Compound & Space group & System & Functional & Remark & Result & expt. \\
\hline
Hg6STe5 & P3m1 & - & rSCAN & doubtful: it includes the strain energy of another functional's geometry & E_f -0.17 eV atom⁻¹ & - \\
Bi₂LaGaO₆ & R3 & - & HSE06 hybrid DFT & - & cell volume per atom 15.0 A^3/atom & - \\
hexagonal close-packed aluminium & - & - & r2SCAN meta-GGA & - & cell volume per atom 16.0 A^3/atom & Al (Fm-3m): volume = 16.41 Å³/atom (diffraction) \\
rhombohedral dibismuth tritelluride & R3̄m & +1.6% uniaxial strain along [0001] & r2SCAN meta-GGA & - & CBM effective mass 0.13 mₑ & unstrained Bi2Te3 (tetradymite, R-3m): electron mass = 0.58 m_e (density-of-states) \\
PtAl2 & I4/mmm & - & SCAN & - & cell volume per atom 14.6 A^3/atom & PtAl2 (Fm-3m): volume = 17.20 Å³/atom (diffraction) \\
Au2N2C2SO & Pm & on the lattice of Ag2N2C2SO & r2SCAN+D3(BJ) & doubtful & directionally averaged hole effective mass (harmonic mean) 1.037 mₑ & - \\
Co₂Ag₃Ir₃ & Amm2 & on the lattice of Co2Ag3Cu3 & r2SCAN meta-GGA & - & electronic density of states near the Fermi level (within about 0.2 eV) 0.764 states/eV per atom; spin polarisation near the Fermi level -15.98 %; maximum local spin moment 1.910 μB & - \\
L10 iron platinum & - & +1.5% shear strain between [110] and [001] & PET-OMat-S (machine-learned potential) & - & elastic strain energy 1.043 meV/atom; stress in shear 1.597 GPa & - \\
YbBi2O4I & P4/mmm & - & r2SCAN meta-GGA & - & elastic stiffness constant C44 17.42 GPa; Poisson's ratio (Voigt–Reuss–Hill average) 0.265; polycrystalline longitudinal sound velocity 3.101 km/s; transverse elastic wave velocity in the polycrystal 1.753 km/s; Debye temperature from elastic constants 219.5 K & - \\
In₄PAsSb₂ & C2 & - & HSE06 hybrid DFT & doubtful: it includes the strain energy of another functional's geometry & E − E(I4̄2m ordering) -20.13 meV/atom & - \\
La₂AgAuO₄ & P1̄ & -1% uniaxial strain along [010] & DFT (PBEsol) & - & CBM effective mass 0.55 mₑ & - \\
Cd₅Hg₂STe₆ & Cm & -2.4% biaxial strain in the (001) plane & PET-MAD-S 1.6+D3(BJ) (machine-learned potential) & - & cell volume per atom 32.5 A^3/atom & - \\
Zr₂Au₄Ag₃ & C2/m & - & DFT (PBEsol) & - & electronic density of states near the Fermi level (within about 0.2 eV) 0.407 states/eV per atom & - \\
Au₂In₃Bi₂ & Fmm2 & - & DFT (PBEsol) & - & E_f -0.03 eV atom⁻¹ & - \\
SrRuTeO₆ & P3̄1m & - & PBEsol+SOC & doubtful: it includes the strain energy of another functional's geometry & E − E(P312 ordering) 108.4 meV/atom & - \\
Ba₃SrRh₂O₉ & P3̄m1 & at 6 GPa & r2SCAN meta-GGA & - & cell volume per atom 14.7 A^3/atom & - \\
Ga₃AlSb₄ & Cm & - & PBEsol+D3 & doubtful: it includes the strain energy of another functional's geometry & E_f -0.11 eV atom⁻¹ & - \\
B₆NP₄As & P3m1 & - & HSE06 hybrid DFT & - & calculated lowest direct bandgap 1.102 eV & - \\
Cd₃In₂Al & Cmmm & -2.4% biaxial strain in the (001) plane & DFT (PBEsol) & - & cell volume per atom 21.9 A^3/atom & - \\
SrCu6As2 & P4/mmm & - & PET-OMAD-S (machine-learned potential) & - & elastic stiffness constant C44 34.85 GPa; Poisson's ratio (Voigt–Reuss–Hill average) 0.326; polycrystalline longitudinal sound velocity 3.922 km/s; transverse elastic wave velocity in the polycrystal 1.993 km/s; Debye temperature from elastic constants 266.6 K & - \\
Y₈Te₃ & C2/m & +1% biaxial strain in the (100) plane & r2SCAN meta-GGA & - & electronic density of states near the Fermi level (within about 0.4 eV) 0.953 states/eV per atom; elastic strain energy 2.034 meV/atom; ⟨σ_∥⟩ (tension positive) 1.037 GPa & - \\
Cr4PtPdNi2 & Cmmm & at 10 GPa & DFT (PBEsol) & - & electronic density of states near the Fermi level (within about 0.2 eV) 1.145 states/eV per atom; Voigt–Reuss–Hill shear modulus 136.5 GPa; modulus of elasticity (Hill average) 355.5 GPa; Poisson's ratio (Voigt–Reuss–Hill average) 0.302; polycrystalline longitudinal sound velocity 6.530 km/s; transverse elastic wave velocity in the polycrystal 3.476 km/s & - \\
Mg4Pt3Cd & P4/mmm & - & PET-OMat-S (machine-learned potential) & - & lowest optical phonon frequency at Γ (imaginary shown as negative) 65.97 1/cm & - \\
Mg₃Cd₃SSe₅ & P3m1 & - & HSE06 hybrid DFT & - & calculated lowest direct bandgap 2.066 eV & - \\